{"formula": "B2P3", "sg": "Cm", "xc": "r²SCAN+rVV10", "D_calc [g/cm³]": 2.86, "energy above the convex hull of competing phases [meV per atom]": 25, "cohesive energy [eV atom⁻¹]": 5.02}
{"formula": "Cd3AsAt3", "sg": "Amm2", "xc": "r²SCAN+rVV10", "atomic volume [Å^3/atom]": 38.4}
{"formula": "RhNiP", "sg": "P-62m", "xc": "r²SCAN", "net magnetization [μB per atom]": 0.00}
{"formula": "CoWCl5", "sg": "Cmme", "xc": "r²SCAN+U", "D_calc [g/cm³]": 3.47, "energy above the convex hull of competing phases [meV per atom]": 55}
{"formula": "Sn2Li17Ge", "sg": "R-3m", "xc": "r²SCAN", "net magnetization [μB per atom]": 0.00}
{"formula": "SrBaI4", "sg": "Pmc2_1", "xc": "r²SCAN+rVV10", "calculated direct band gap [eV]": 3.71}
{"formula": "Zn2UPa", "sg": "F-43m", "xc": "PBE", "formation energy from the elements [eV atom⁻¹]": 0.40}
{"formula": "Li3Ti4O9", "sg": "Cm", "xc": "r²SCAN", "remark": "the magnetic order is undecided", "largest local moment [Bohr magnetons]": 0.24, "magnetic polarization J [T]": 0.07, "absolute spin polarisation at the Fermi level [%]": 95, "energy advantage of parallel spin alignment over the best alternative arrangement [meV per magnetic atom]": 5}
{"formula": "GaGdEu2S5", "sg": "P-1", "xc": "PBE", "largest local moment [Bohr magnetons]": 6.80, "magnetic polarization J [T]": 0.37, "absolute spin polarisation at the Fermi level [%]": 77, "energy advantage of parallel spin alignment over the best alternative arrangement [meV per magnetic atom]": -12}
{"formula": "MnLiCs2Cl6", "sg": "P4/mmm", "xc": "r²SCAN+U+rVV10", "calculated energy band gap [eV]": 0.83}
{"formula": "Be2Tl3Br11", "sg": "R32", "xc": "r²SCAN+rVV10", "D_calc [g/cm³]": 5.48, "energy above the convex hull of competing phases [meV per atom]": 43, "cohesive energy [eV atom⁻¹]": 2.75}
{"formula": "CrLi2Cl4", "sg": "C2/m", "xc": "r²SCAN+U", "formation energy from the elements [eV atom⁻¹]": -1.75}
{"formula": "Rh2FeSc", "sg": "Fm-3m", "xc": "r²SCAN", "atomic volume [Å^3/atom]": 14.8}
{"formula": "Bi3TlCs2", "sg": "P6_3/mmc", "xc": "r²SCAN+rVV10", "net magnetization [μB per atom]": 0.00}
{"formula": "TlRh6NdB2", "sg": "Fm-3m", "xc": "r²SCAN", "remark": "4f levels left out", "calculated energy band gap [eV]": 0.00}
{"formula": "BaAl2H8", "sg": "R-3m", "xc": "r²SCAN", "calculated energy band gap [eV]": 4.27}
{"formula": "PbCu2O2", "sg": "C2/c", "xc": "r²SCAN", "calculated direct band gap [eV]": 0.98, "expt.": "band gap = 1.7 eV (powder, optical measurement)"}
{"formula": "zircon-type gadolinium arsenate", "xc": "r²SCAN", "net magnetization [μB per atom]": 0.00}
{"formula": "Na8K2O5", "sg": "C2/m", "xc": "r²SCAN", "D_calc [g/cm³]": 2.39, "energy above the convex hull of competing phases [meV per atom]": 35, "cohesive energy [eV atom⁻¹]": 2.92}
{"formula": "SnAuK", "sg": "P6_3/mmc", "xc": "r²SCAN", "atomic volume [Å^3/atom]": 32.4}
{"formula": "ScHSe2", "sg": "Cmc21", "xc": "r²SCAN+D4", "net magnetization [μB per atom]": 0.00}
{"formula": "Au2TeS2", "sg": "P2/c", "xc": "r²SCAN+rVV10", "D_calc [g/cm³]": 7.94, "cohesive energy [eV atom⁻¹]": 3.25}
{"formula": "Mn2F5", "sg": "Cmmm", "xc": "r²SCAN+U", "formation energy from the elements [eV atom⁻¹]": -2.84}
{"formula": "BaCu2O2", "sg": "C222", "xc": "r²SCAN", "energy above the convex hull of competing phases [meV per atom]": 34}